First-principles data

BaNi₃ (R3̄m, No. 166), uniaxial strain ε = -1% along [0001] | HSE06 | calculated band gap 0.00 eV
TiAuZn2 (Fm-3m) | SCAN+rVV10 | density of states within about 0.2 eV of the Fermi level 0.721 states/eV per atom | mean Fermi velocity 2.807 10⁵ m/s
H₂HgNCl (Pmma, No. 51), ε = +1% along [010], all other strain components zero | HSE06+D3 | lowest optical phonon at the zone centre (negative if imaginary) 38.02 cm⁻¹
BaMg₂As₂ (C2/m, No. 12) | r2SCAN | shear modulus (Hill average) 36.88 GPa | Young's modulus (Hill average) 88.75 GPa | Poisson's ratio (Hill average) 0.203 | longitudinal speed of sound in a polycrystal 4.893 km/s | transverse speed of sound in a polycrystal 2.986 km/s | elastic Debye temperature 327.4 K
Ti2MoVN4 (P3m1) | MACE-MPA-0 (machine-learned potential) | shear modulus (Hill average) 166.9 GPa | Young's modulus (Hill average) 432.4 GPa | elastic constant C11 589.7 GPa | elastic constant C12 218.6 GPa | elastic constant C13 218.4 GPa | elastic constant C33 692.0 GPa
Al₃BP₄ (R3m, No. 160) | GFN1-xTB (tight binding) | volume 19.2 Å³ per atom
PtSi₂ (Fm3̄m, No. 225) | PET-OMAD-S (machine-learned potential) | volume 15.9 Å³ per atom
Mg₂YPd₂ (I4/mmm, No. 139), fixed Mg₂YNi₂ cell | r2SCAN | density of states within about 0.2 eV of the Fermi level 0.455 states/eV per atom
PtPdCoNi (Imma, No. 74) | PET-OMat-S (machine-learned potential) | formation energy -0.03 eV per atom
InCdGaF₆ (P312, No. 149), +3.6% biaxial strain parallel to (0001) | r2SCAN | strain normal to the (0001) plane -6.452 %
MnAuF₆ (R3̄, No. 148) | CHGNet 0.3.0 (machine-learned potential) | volume 14.2 Å³ per atom
Nb2Ru (P-3m1), at 4 GPa | HISS (remark: without LO-TO splitting) | highest zone-center phonon 271 cm⁻¹
ZrCu3S4 (P-43m) | PBEsol | longitudinal speed of sound in a polycrystal 3.822 km/s | transverse speed of sound in a polycrystal 2.073 km/s | elastic Debye temperature 251.9 K
YAgS₂ (P3m1, No. 156) | r2SCAN | lowest optical phonon at the zone centre (negative if imaginary) 52.99 cm⁻¹
NiAs-type TiS | AM05 | volume 14.2 Å³ per atom; vs expt.: volume 15.18 Å³/atom (diffraction)
CsPS3 (Immm) | HSE06 | calculated smallest direct gap 3.111 eV